DFT results

formula	space group	functional	formation energy per atom [eV per atom]	measured
AgTe	Pnma	r2SCAN	-0.07	-
IrAs3	Im-3	MS2	-0.46	-
AlB2-type YB2	P6/mmm	HSE06	-0.61	-
ScAu2	I4/mmm	BLYP	-0.89	formation enthalpy = -250.2 kJ/mol (high-temperature direct synthesis calorimetry)
CdI2-type titanium(II) chloride	P-3m1	MS2	-1.71	formation enthalpy = -123 kcal/mol (298 K)
hexagonal lanthanum oxysulphide	-	HSE06	-3.34	formation enthalpy = -1724 kJ/mol (powder, average of compiled experimental values)
Cs2TlAgBr6	Fm-3m	revTPSS	-1.07	-
YAG (yttrium aluminium garnet)	Ia-3d	SCAN	-3.62	formation enthalpy = -7177 kJ/mol (298 K, calorimetry)
ordered Mg0.75Cd0.25	P63/mmc	r2SCAN	-0.08	formation enthalpy = -22.6 kJ/mol for Mg3Cd, or -0.0585 eV/atom (DO19)
rock-salt stannous telluride	-	HSE06, corrected for spin-orbit coupling	-0.26	formation enthalpy = -61 kJ/mol (cubic)
AgPd(IO3)3	P-1	optB86b-vdW	-0.38	-
Pt5Se4	P21/c	PBEsol	-0.32	formation enthalpy = -63.4 kcal/mol (298 K)